Simulation summary

r2SCAN predicts that MgTl3 (Pm-3m) has a formation energy of 0.0 eV/atom.
r2SCAN+rVV10 predicts that potassium sodium lithium antimonide (K₃Na₂LiSb₂) (No. 194) has a formation energy of -0.5 eV/atom.
r2SCAN gives TiPdGe (P-62m) a formation energy of -0.7 eV/atom.
PBEsol gives cubic Ti₃Sb a formation energy of -0.4 eV/atom.
r2SCAN gives yttrium zirconium nitride (YZr₃N₄) (No. 221) a formation energy of -1.9 eV/atom.
r2SCAN predicts that the Li-Ba-Pt compound LiBaPt (No. 187) has a formation energy of -0.6 eV/atom.
r2SCAN+rVV10 gives lithium lutetium fluoride (Li₃LuF₆) (No. 5) a formation energy of -3.6 eV/atom.
r2SCAN+D4 predicts that HfZrCl6 (P-31m) has a formation energy of -2.1 eV/atom.
PBE gives the Li-Mg-Rh-Zn compound LiMgRh₃Zn (No. 174) a formation energy of -0.3 eV/atom.
r2SCAN predicts that titanium phosphide (Ti₃P) (No. 82) has a formation energy of -0.9 eV/atom.
r2SCAN predicts that V₃GeC (No. 63) has a formation energy of -0.5 eV/atom.
r2SCAN+rVV10 predicts that calcium scandium selenide (CaSc₂Se₄) (No. 10) has a formation energy of -2.1 eV/atom.
r2SCAN gives potassium copper beryllium sulfide (KCu₂BeS₃) (No. 25) a formation energy of -0.7 eV/atom.
r2SCAN predicts that holmium aluminum germanide (Ho₂AlGe₂) (No. 71) has a formation energy of -0.8 eV/atom.
r2SCAN+rVV10 predicts that lithium calcium lanthanum nitride (LiCaLaN₂) (No. 156) has a formation energy of -1.1 eV/atom.
HSE06 gives indium aluminum sulfide (InAlS₂) (No. 122) a formation energy of -0.8 eV/atom.
PBEsol gives Li₂Ca₂(CO₃)₃ (No. 146) a formation energy of -2.2 eV/atom.
r2SCAN+rVV10 predicts that ZnBe₂I₄Cl₂ (No. 72) has a formation energy of -1.0 eV/atom.
r2SCAN+rVV10 predicts that Pb2Bi2HgTe5 (P-3m1) has a formation energy of -0.3 eV/atom.
r2SCAN+rVV10 predicts that potassium magnesium tin telluride (K₂MgSnTe₄) (No. 121) has a formation energy of -0.9 eV/atom.
r2SCAN predicts that Tl2PbS2 (R-3m) has a formation energy of -0.5 eV/atom.
r2SCAN+rVV10 predicts that B1 rubidium hydride has a formation energy of -0.3 eV/atom. In the lab, RbH (Fm-3m) shows a formation enthalpy of -52.3 kJ/mol (powder, tabulated standard enthalpy of formation).
HSE06 predicts that Ba2B3S6F (P-6) has a formation energy of -1.4 eV/atom.
r2SCAN+rVV10 gives CsCl-type thallium bromide a formation energy of -1.0 eV/atom. When it is measured, the formation enthalpy is -41.4 kcal/mol, or -0.898 eV/atom (single crystal, 298 K).
r2SCAN+rVV10 gives RbCdF₃ (rubidium cadmium fluoride) (No. 221) a formation energy of -2.7 eV/atom.
r2SCAN+rVV10 gives LaYO2Te (P4/nmm) a formation energy of -3.3 eV/atom.
r2SCAN gives the Sc-Nb-Zn compound ScNb₂Zn₂ (No. 139) a formation energy of -0.1 eV/atom.
r2SCAN+rVV10 predicts that thallium telluride (TlTe₃) (No. 63) has a formation energy of -0.1 eV/atom.
r2SCAN predicts that ThCo2B2C (I4/mmm) has a formation energy of -0.4 eV/atom.
r2SCAN+rVV10 predicts that Au5Ga4Sb3 (R-3m) has a formation energy of -0.1 eV/atom.
r2SCAN predicts that Ca2CoGa4Ge2 (I4/mmm) has a formation energy of -0.4 eV/atom.
optB86b-vdW predicts that BiSbTe₂S (No. 160) has a formation energy of -0.2 eV/atom.